Crystal; Symmetry; System; Functional; Remark; Result; lab value
NbRh; Pmma; +2% uniaxial strain along [010], other dimensions held; PBEsol; -; "density of states within about 0.2 eV of the Fermi level 1.066 states/eV per atom; mean Fermi velocity 3.850 10⁵ m/s; energy relative to the unstrained cell 6.582 meV/atom; uniaxial stress, positive in tension 7.085 GPa"; -
NaLiCl2; P4/mmm; -3% biaxial strain in the (001) plane; PBE; -; "mean electronic relative permittivity 2.707; long-wavelength refractive index (mean over directions) 1.645; birefringence (extraordinary less ordinary index) 0.006"; -
IrMn; P4/mmm; -1.5% uniaxial strain along [110]; LDA; -; "density of states within about 0.2 eV of the Fermi level 1.180 states/eV per atom; mean Fermi velocity 4.399 10⁵ m/s; spin polarisation near the Fermi level -2.18 %; energy relative to the unstrained cell 3.549 meV/atom; uniaxial stress, positive in tension -6.203 GPa"; -
MgLu₂O₄; I4/mmm; -; SevenNet-0 (machine-learned potential); -; lowest optical phonon at the zone centre (negative if imaginary) -174.1 cm⁻¹; -
InAl₂GaPAs₃; Pm; +1% biaxial strain in the (001) plane; PBE; doubtful; hole mass (harmonic mean over directions) 0.140 m_e; -
InGaZnO₄; Imma; -; PBEsol; -; volume 11.6 Å³/atom; -
YNi2Si2; I4/mmm; -; PBEsol; -; volume 14.6 Å³/atom; volume = 14.97 Å³/atom (diffraction)
CsLuS₂; P6₃/mmc; +3% biaxial strain in the (0001) plane; PW91; -; "energy relative to the unstrained cell 13.99 meV/atom; mean in-plane stress, positive in tension 2.599 GPa"; -
CdI2-type TiTe₂; -; -; PBEsol; -; lowest optical phonon at the zone centre (negative if imaginary) 100.4 cm⁻¹; -
MgCdCl₄; -; isolated sheet, +2% uniaxial strain in its plane, at right angles to a shortest lattice vector; PBEsol; -; "energy relative to the unstrained cell 1.118 meV/atom; uniaxial stress, positive in tension 0.622 N/m"; -
MnFe₂Pt; Pmm2; +3% uniaxial strain along [010], other dimensions held; LDA; -; net moment 2.31 μB/atom; -
TiSiO₄; R3̄m; -; SCAN; doubtful: it includes the strain energy of another functional's geometry; energy of formation -3.08 eV/atom; -